DFT results

Formula, Space group, Functional, Result, measured
triclinic WOF₄, P-1, BEEF-vdW, mean atomic volume 16 Å3/atom, WOF4 (C2/m): volume = 14.86 Å³/atom (diffraction)
tetragonal BeSO₄, I-4, DFT-HSE06, unit-cell parameter a 4.565 Å; cell length c 6.920 Å, "a = 4.493, c = 6.894 Å (tetragonal)"
Be3Al2Si6O18, P6/mcc, RPBE, mean atomic volume 12 Å3/atom, volume = 11.64 Å³/atom (diffraction)
rock-salt MgO, -, SCAN, mean atomic volume 9 Å3/atom, volume = 9.34 Å³/atom (diffraction)
U3Si, I4/mcm, optB88-vdW, site-resolved spin magnetic moment of U 0.00 μB, -
cubic GdB₆, Pm-3m, r2SCANh, E_form -0.5 eV per atom, -
monoclinic CsBa₂SnS₄Cl, P2₁/c, HSE06+D3, calculated bandgap 3.9 eV, "CsBa2SnS4Cl (α, monoclinic): band gap = 2.6 eV"
skutterudite CoP₃, -, vdW-DF-cx, unit-cell parameter a 7.672 Å, a = 7.707 Å
skutterudite RhAs₃, -, LAK, effective isotropic shear modulus μ 75.5 GPa; Young's modulus (isotropic average) 183 GPa; effective isotropic Poisson ratio 0.214; single-crystal elastic constant C11 210 GPa; single-crystal elastic constant C12 54.8 GPa; single-crystal elastic constant C13 54.8 GPa, -
tetragonal FeGa₃, P4₂/mnm, r2SCAN0, E_form 0.2 eV per atom, "formation enthalpy = -99.2 kJ/mol (powder, 298 K, direct synthesis calorimetry)"
monoclinic K₃CdB₅O₁₀, P2₁/c, optB88-vdW, unit-cell parameter a 7.519 Å; unit-cell edge length b 18.801 Å; cell length c 8.390 Å; β 120.28 °, -
yellow-phase CsPbI₃, -, rev-vdW-DF2, unit-cell parameter a 10.449 Å; unit-cell edge length b 4.805 Å; cell length c 17.766 Å, "a = 10.455, b = 4.801, c = 17.773 Å (powder X-ray diffraction, on the paper's own axes)"